Calculated properties

HSE06 run on CaZrO₃ (calcium zirconate) in R3̄, No. 148 finished: calculated E_gap = 6.56 eV
G0W0 with spin-orbit coupling run on NaZn2AlS4 in I-4 finished: calculated E_gap = 4.21 eV
HSEsol run on Fr₂HfCl₆ in Fm3̄m, No. 225 finished: calculated E_gap = 5.58 eV
HSEsol run on K₇TaAs₄ in Pmn2₁, No. 31 finished: calculated E_gap = 1.79 eV; vs measured: band gap 1.8 eV
HSE06 run on BeB₂O₄ in Pc, No. 7 finished: calculated E_gap = 10.38 eV
PBE run on O3-NaVO₂ finished: calculated E_gap = 0.00 eV
r²SCAN run on stannite CuZn₂GaSe₄ in I4̄2m, No. 121 finished: calculated E_gap = 1.04 eV
r²SCAN run on BaZrF₆ (barium hexafluorozirconate) in R3̄m, No. 166 finished: calculated E_gap = 7.26 eV
r2SCAN+rVV10 run on Bi₂O₃ (bismuth oxide) in Pnma, No. 62 finished: calculated E_gap = 2.18 eV; vs measured: Bi2O3 (phase not stated): band gap 2.8 eV (n-type)
r2SCAN+U run on Ba₂BiNiO₆ in Fm3̄m, No. 225 finished: calculated E_gap = 0.00 eV
HSE06 run on Ir2Se2BrCl in P2/m finished: calculated E_gap = 1.96 eV
r²SCAN run on HfPtSi in P6̄2m, No. 189 finished: calculated E_gap = 0.00 eV
PBE run on Cs₂CoMn₂Se₄ in C222, No. 21 finished: calculated E_gap = 0.39 eV
r2SCAN+rVV10 run on RaBaBr₄ in P2₁/m, No. 11 finished: calculated E_gap = 4.78 eV
r2SCAN+U+rVV10 run on CuVOF₅ in P4, No. 75 finished: calculated E_gap = 0.99 eV
r2SCAN+D4 run on P2S8 in C2/c finished: calculated E_gap = 1.79 eV
HSE06 run on CdTa₂O₆ (cadmium metatantalate) in P4₂/mnm, No. 136 finished: calculated E_gap = 4.27 eV
HSE06 run on Rb₃(OH)₃·2H₂O in Pm, No. 6 finished: calculated E_gap = 5.47 eV
r2SCAN+U run on KPbFe₂O₃F₃ in R32, No. 155 finished: calculated E_gap = 2.90 eV
HSE06 run on LiHoS₂ in R3̄m, No. 166 (remark: 4f levels left out) finished: calculated E_gap = 2.81 eV
r2SCAN+U run on Sr2CoGaO5 in Cc finished: calculated E_gap = 1.38 eV
PBE0 run on Rb3Mg2F7 in I4/mmm finished: calculated E_gap = 9.46 eV
HSE06 run on NaAlS2 in I-42d finished: calculated E_gap = 4.78 eV
HSE06 with spin-orbit coupling run on BaCuSb in P6₃/mmc, No. 194 finished: calculated E_gap = 0.07 eV
r2SCANh run on Ba₂SeF₂ in P3̄m1, No. 164 finished: calculated E_gap = 3.92 eV
r²SCAN run on LiReSn₄ in I4/mcm, No. 140 finished: calculated E_gap = 0.00 eV
HSE06 run on LiBO₂ (lithium metaborate) in C2/c, No. 15 finished: calculated E_gap = 8.02 eV; vs measured: LiBO2 (P21/c): optical gap 7.56 eV (vacuum-UV transmission cutoff)
HSE06 run on Ca₅Se₄I₂ in R3m, No. 160 finished: calculated E_gap = 3.16 eV
r2SCAN+U run on FeSO₄ (ferrous sulfate) in P4₂/mmc, No. 131 finished: calculated E_gap = 3.40 eV
r2SCAN+U run on MnAuF₆ in P1̄, No. 2 finished: calculated E_gap = 1.45 eV
HSE06 run on Na₂AlBO₄ in Pc, No. 7 finished: calculated E_gap = 6.24 eV
an optimally tuned hybrid with spin-orbit coupling run on KLiMoO₄ (lithium potassium molybdate) in P2₁3, No. 198 finished: calculated E_gap = 7.85 eV